trigonal Li2AuGa3 in No. 156 by r²SCAN => net moment 0.00 μB/atom
Rh2S3 in R-3c by r²SCAN => volume 16.3 Å³/atom; vs experimental value: Rh2S3 (Pbcn): volume = 15.54 Å³/atom (diffraction)